Computed values

| formula | symmetry | system | theory | average volume per atom [Å^3/atom] | experiment |
|---|---|---|---|---|---|
| silver bismuth selenide | R3m, rhombohedral | - | WC | 29.7 | AgBiSe2 (R-3m): volume 24.77 Å³/atom (diffraction) |
| Ti2MnIr2PdIn2 | P-4m2 | - | r2SCAN | 15.5 | - |
| InB4P2As3 | Imm2 | - | PBEsol | 14.7 | - |
| SrLaScO4 | I4mm | - | WC | 14.4 | - |
| PdPt7Sn | Imm2, orthorhombic | - | PBEsol | 15.4 | - |
| ScNiZnAl | F-43m, cubic | - | PBEsol | 14.4 | - |
| BaRh3Ge2 | P6/mmm, hexagonal | - | PET-OMAD-S (machine-learned potential) | 17.9 | - |
| Fe2Mn3Pt2Ni | Amm2, orthorhombic | - | PBEsol | 12.2 | - |
| Ta2Co3Al | P4/mmm | - | r2SCAN | 13.0 | - |
| Cs3Cl2Br | P-6m2, hexagonal | - | PET-OMat-S (machine-learned potential) | 46.2 | - |
| Pt6AgAu | P4/mmm | +3% biaxial strain in the (001) plane | EAM (force field) | 15.5 | - |
| Co7Ir | P4/mmm | - | SevenNet-0 (machine-learned potential) | 11.2 | - |
| MgZn2SeTe2 | P3m1 | - | PBEsol | 27.6 | - |
| Pb2Zn3S2Se3 | Imm2, orthorhombic | - | B3LYP | 28.4 | - |
| cadmium tin phosphide chalcopyrite | - | - | r2SCAN | 25.5 | - |
| MnFePdNi | Pmmm, orthorhombic | under an applied pressure of 3 GPa | MACE-MPA-0 (machine-learned potential) | 12.9 | - |